Computed values

Mn3Co4Ga in I4/mmm, j: 0.57, double counting: fixed, bands: r2scan, kelvin: 600 / r²SCAN+DMFT at 600 K with J = 0.57 eV and a fixed double counting / relative change in resistivity for a tenfold reduction in the assumed scattering rate: 6 % / DMFT power factor in the paramagnetic state at 600 K: 0.7 μW/(cm K²) / κ_e(600 K) from paramagnetic DMFT: 11.8 W/(m K)
Tl2CdGeTe4 in I-42m / hybrid DFT (HSE06) / calculated smallest direct gap: 0.76 eV / calculated E_g^SOC: 0.59 eV
Ca2VO4 in Fd-3m / HSE06 with independent particles, at long wavelengths / HSE06 independent-particle birefringence in the long-wavelength limit: 0.005 / n(0) (HSE06, IPA): 1.89
Ta5Nb5Mo2 in P4/mmm / DFT (r2SCAN) / net spin moment: 0.00 μ_B/atom
HP-clinoenstatite MgSiO3 / DFT (r2SCAN) / theoretical density: 3.30 g/cc / E_hull (compound itself excluded from the hull): 9 meV per atom / E_coh: 6.04 eV atom⁻¹ [experiment: MgSiO3 (orthoenstatite, Pbca): density = 3.209 g/cm³]
Rb3TeSe2(10-11) slab in P-62m / r²SCAN+rVV10 / E_surf: 0.27 J m-2
KZnAs in P63/mmc / an optimally tuned hybrid with spin-orbit coupling / calculated bandgap: 1.40 eV
ScHfN2 in R-3m / the bands' velocities (r²SCAN, with PBEsol's spin-orbit correction) / r²SCAN intraband plasma frequency with spin-orbit coupling correction, if any: 6.74 eV
GaAlTe3 in Cc / strained cells' levels (r²SCAN, without spin-orbit coupling) / conduction-band deformation potential: 2.0 eV
InSb-IV in Cmcm / derived from Eliashberg theory (on r²SCAN's linear response, with PBEsol's spin-orbit correction) / clean-limit depairing current density: 30 MA/cm²
Ba2TeI2 in R-3m / HSE06+D3 / volume: 45.5 Å3/atom
Y3SnN2 in P63/mmc, (10-10) surface / DFT (r2SCAN) / work function Φ: 2.79 eV
La2ZnBi4 in P-4m2 / isotropic Eliashberg theory in r²SCAN / T_c (isotropic Migdal–Eliashberg): 0.0 K
Tm2In3 in P4/m, (100) surface / DFT (r2SCAN) / E_surf: 1.01 J m-2
PaVO5 in Pbcm / DFT (r2SCAN) / theoretical density: 6.38 g/cc / E_hull (compound itself excluded from the hull): -26 meV per atom / E_coh: 6.80 eV atom⁻¹
Cs5Bi2(021) slab in Ibam / DFT (r2SCAN) / work function Φ: 2.05 eV
KZnP in P4/nmm / DFT (r2SCAN) / volume: 22.3 Å3/atom [experiment: KZnP (P63/mmc): volume = 24.48 Å³/atom (diffraction)]
HfSbTe in C2/m / hybrid DFT (HSE06) / calculated bandgap: 0.00 eV
CaMg2Sb2 in P-3m1 / DFT (r2SCAN) / r2SCAN-BTE phonon thermal conductivity at room temperature, maximised over all directions: 5.54 W/(m K)
W3CoB3 in Cmcm / DFT (r2SCAN) / bulk modulus B_0: 361 GPa
chalcopyrite CuGaTe2 in I-42d / an optimally tuned hybrid (PBE-based) / optimally tuned α_SR: 27.8 % / spread of the Wannier function used for tuning: 7.45 Å²
Pd3Pb2Sb in Cmc21 / the Boltzmann equation for a metal (r²SCAN, scaled by Ziman's formula, with PBEsol's spin-orbit correction) / phonon contribution to the resistivity at 77 K from Ziman's formula with the r2SCAN functional and any spin-orbit coupling (SOC) correction: 10.22 micro-ohm cm
MnPt8 in I4/mmm / r²SCAN, with independent particles / film extinction coefficient at 193 nm: 1.37 / n_film(193 nm): 1.43 / film thickness required to reach an optical density of 3 at 193 nm: 80 nm
BiInTe in Pnma, temperature: 300, bands: hse06, carriers: holes, doping: 19 / phonons at Γ and the response to a field (r²SCAN+rVV10) / ε_s (AMSET input): 18.3 / effective POP energy: 17 meV
NaTlS2 in Pna21 / r²SCAN+rVV10 / formation energy per atom: -0.67 eV atom⁻¹
CuZn7 in Fm-3m / DFT (r2SCAN) / shear modulus: 12 GPa / tensile modulus: 36 GPa
Sr2Pd3As3 in Immm / DFT (r2SCAN) / shear modulus: 37 GPa / tensile modulus: 97 GPa
andalusite (Al2SiO5) / DFT (r2SCAN) / shear modulus: 98 GPa / tensile modulus: 243 GPa [experiment: shear modulus = 97.7 GPa (andalusite, single crystal, Reuss average from single-crystal constants, Brillouin scattering); Al2SiO5 (sillimanite, Pnma): Young's modulus = 236 GPa (single crystal, isotropic average)]
Sr2Ga3Sn(011) slab in Fmmm / DFT (r2SCAN) / work function Φ: 3.07 eV
HgIn4P4S in R3m / r²SCAN+rVV10 / volume: 25.5 Å3/atom
Na2SrO2 in P-3m1 / DFT (r2SCAN) / r2SCAN-BTE phonon thermal conductivity at room temperature, maximised over all directions: 5.62 W/(m K)
NbMnB3 in Cmcm / DFT (r2SCAN) / theoretical density: 6.66 g/cc / E_hull (compound itself excluded from the hull): 3 meV per atom / E_coh: 6.27 eV atom⁻¹ / electronic density of states at the Fermi level N(E_F): 0.27 per eV per atom